{"compound": "(001)-oriented Si surface", "system": "H-terminated 4.1 Å slab", "experimental value": "bulk Si (diamond, Fd-3m): band gap 1.11 eV (298 K)", "method": "HSE06@PBE", "computed band gap [eV]": 2.97}
{"compound": "(11-20)-oriented trigonal MgZnO2 surface", "space_group": "No. 156", "system": "film thickness 8.2 Å", "method": "DFT (LDA)", "EA [eV]": 4.07}
{"compound": "NiSi", "system": "(001)-oriented film, thickness of about 11 Å, with substitution of the outermost Ni by Co", "method": "DFT-PBEsol", "work function φ [eV]": 4.56}
{"compound": "monoclinic WTeS", "space_group": "No. 12", "method": "GLLB-SC", "computed band gap [eV]": 1.14}
{"compound": "(10-10)-oriented hexagonal TiCuSb surface", "space_group": "No. 194", "system": "film thickness 7.8 Å", "method": "MACE-MPA-0 (machine-learned potential)", "surface energy per unit area [J/m²]": 0.82}
{"compound": "monoclinic SnSi5N8", "space_group": "No. 6", "system": "O at the N position (site 4 of 8), 4.17% O doping", "method": "DFT-r2SCAN", "total spin moment m_s of the cell [μ_B]": 1, "maximum site-projected spin moment [μ_B]": 0.258}
{"compound": "rhombohedral PtAu", "space_group": "No. 166", "system": "neutral Au-site vacancy, 32-atom simulation cell, Au-rich chemical potentials", "method": "PET-OMAD-S (machine-learned potential)", "E_f [eV]": 0.68}
{"compound": "monoclinic Cu4Mn2SiGeS8", "space_group": "No. 6", "method": "DFT-r2SCAN", "ρ [g/cm³]": 4.003, "mean NN distance [Å]": 2.241, "lattice constant a [Å]": 6.185, "unit cell dimension b [Å]": 7.533, "c [Å]": 6.422, "lattice parameter β (conventional cell) [deg]": 90.04}
{"compound": "triclinic ZrTiSi2N4O2", "space_group": "No. 1", "method": "DFT-PBEsol", "polycrystalline transverse sound velocity [km/s]": 3.854, "Debye temperature from elastic constants [K]": 528.0}
{"compound": "LaYZr2O7", "space_group": "Imma", "method": "DFT-r2SCAN", "average bond length from Y to its 8 closest atoms [Å]": 2.478}
{"compound": "trigonal GaAlSb2", "space_group": "No. 156", "method": "SevenNet-0+D3(BJ) (machine-learned potential)", "mean atomic volume [Å³/atom]": 29.0}
{"compound": "(001)-oriented monoclinic LiAg2 surface", "space_group": "No. 10", "system": "film thickness 20.7 Å", "method": "DFT-PBEsol", "mean NN distance [Å]": 2.759, "slab thickness between the outermost nuclei [Å]": 18.61, "shortest interatomic distance d_min [Å]": 2.719}
{"compound": "monoclinic W6Mo", "space_group": "No. 12", "method": "PET-MAD-S 1.6 (machine-learned potential)", "incompressibility [GPa]": 228}
{"compound": "monoclinic WMoS3Te", "space_group": "No. 6", "method": "r2SCAN+D3(BJ)", "computed direct gap E_g,dir [eV]": 1.660}
{"compound": "(010)-oriented monoclinic Ga5As4Sb surface", "space_group": "No. 8", "system": "film thickness 8.1 Å", "method": "HSE06@PBE", "ionization potential (IP) [eV]": 5.22}
{"compound": "trigonal InAlP2", "space_group": "No. 156", "system": "Pb at the In position, 25% Pb doping", "method": "DFT-PBEsol", "lattice constant a [Å]": 4.016, "c [Å]": 6.673, "mean dopant–neighbour distance over the 4 closest atoms [Å]": 2.655, "relative change in volume per atom [%]": 2.204}
{"compound": "zircon-type ScPO4", "space_group": "I41/amd", "method": "RPBE", "remark": "doubtful: it includes the strain energy of another functional's geometry", "E_form [eV atom⁻¹]": -2.62}
{"compound": "(11-20)-oriented rhombohedral Cd2SeTe surface", "space_group": "No. 160", "system": "film thickness 4.5 Å", "method": "HSE06@PBE", "computed band gap [eV]": 2.65}
{"compound": "orthorhombic Nb2AsP", "space_group": "No. 44", "method": "SevenNet-l3i5 (machine-learned potential)", "mean atomic volume [Å³/atom]": 17.1}
{"compound": "(111)-oriented α-CaF2 surface", "system": "film thickness 9.2 Å", "experimental value": "CaF2 (Fm-3m): ionisation energy 11.96 eV (printed as work function, counted from valence band top)", "method": "DFT-PBEsol", "ionization potential (IP) [eV]": 8.07}
{"compound": "(110)-oriented tetragonal MnAuZn2 surface", "space_group": "No. 123", "system": "film thickness 7.8 Å", "method": "DFT (LDA)", "remark": "doubtful: it includes the strain energy of another functional's geometry", "surface energy per unit area [J/m²]": 2.04}
{"compound": "Sr2MgMoO6", "space_group": "I4/m", "experimental value": "Sr2MgMoO6 (P-1): volume 12.27 Å³/atom (diffraction)", "method": "CHGNet 0.3.0 (machine-learned potential)", "mean atomic volume [Å³/atom]": 12.8}
{"compound": "trigonal TiMo3C2Si2", "space_group": "No. 156", "method": "optB86b-vdW", "mean density of states in a window of roughly ±0.4 eV centred on E_F [states/eV per atom]": 0.546}
{"compound": "(010)-oriented orthorhombic ZrTi3O8 surface", "space_group": "No. 65", "system": "film thickness 9.8 Å", "method": "DFT-HSE06", "computed band gap [eV]": 3.13}